UP2O7 in Pna21 / r2SCAN+U / atomic volume 13.2 Å³ per atom; vs experiment: volume = 13.00 Å³/atom (diffraction)
Fe2RhPd3 in Cmmm / r2SCAN meta-GGA / atomic volume 14.1 Å³ per atom
Pd8Sn2Te in I4/mmm / r2SCAN meta-GGA / atomic volume 17.0 Å³ per atom
NiMnSe4 in P2/m / r2SCAN+rVV10 / atomic volume 19.5 Å³ per atom